Calculated properties

crystal	symmetry	system	theory	cell volume per atom [Å³ per atom]	measured
CoRh	#187	biaxial ε∥ = +1%, (0001) plane	DFT (PBE)	13.0	-
Ga2S2Te	I4/mmm	-	PET-OMat-S (machine-learned potential)	20.5	-
AlGa3Sb3As	#160	-	DFT (PBEsol)	27.3	-
InGa5P6	P3m1	-	vdW-DF	23.2	-
tetragonal HfO2	-	biaxial ε∥ = +4.5%, (001) plane	DFT (PBE)	12.2	unstrained HfO2 (P21/c): volume 11.53 Å³/atom (diffraction)
Cd4Se3S	#221	biaxial ε∥ = -1%, (001) plane	PET-OMAD-S (machine-learned potential)	21.4	-
HgCs2O2	#139	biaxial ε∥ = -2%, (001) plane	PET-MAD-S 1.6 (machine-learned potential)	27.8	unstrained HgCs2O2 (I4/mmm): volume 27.46 Å³/atom (diffraction)
PbMo6Se4S4	#2	-	PET-OMat-S (machine-learned potential)	20.6	-
Mo3WS8	#44	biaxial ε∥ = -1%, (010) plane	PBE+D3(BJ)	17.0	-
fluorite-type CoSi2	Fm-3m	-1% biaxial strain in the (001) plane	vdW-DF	13.4	unstrained CoSi2 (Fm-3m): volume 12.87 Å³/atom (diffraction)
Al2ScYN4	#8	-	r2SCAN meta-GGA	11.0	-
In5Co2Zr4	#10	-	PET-OMAD-S (machine-learned potential)	19.7	-
In4NPSb2	#160	-	DFT (PBE)	28.9	-
Cd2K4CS2	#123	at 1.5 GPa	PET-OMat-S (machine-learned potential)	26.2	-
TiSi2O6	#5	-	SevenNet-l3i5 (machine-learned potential)	15.5	-
B20 CoSi	P213	at 8 GPa	MACE-MPA-0 (machine-learned potential)	10.4	-
In2PSb	#160	+1.5% strain applied along the [0001] axis	vdW-DF-cx	30.8	-
AgCs2SbI6	#123	at 6 GPa	PBE+D3(BJ)	36.1	-
Nb4Ta2AsP5	#8	+1% strain applied along the [001] axis	DFT (PBE)	16.3	-
MnCo7	P4/mmm	+3% biaxial strain in the (001) plane	MEAM (force field)	11.3	-
Al3Mn	#221	-	DFT-LDA	13.5	-
Co2PdNiGe4	Pm	-0.75% biaxial strain in the (001) plane	PET-MAD-S 1.6 (machine-learned potential)	13.7	-
TaWC2	R-3m	+1.6% uniaxial strain along [1-100]	DFT (PBE)	10.8	-
AlN	F-43m	+1% biaxial strain in the (111) plane	PW91	10.8	unstrained AlN (P63mc): volume 10.43 Å³/atom (diffraction)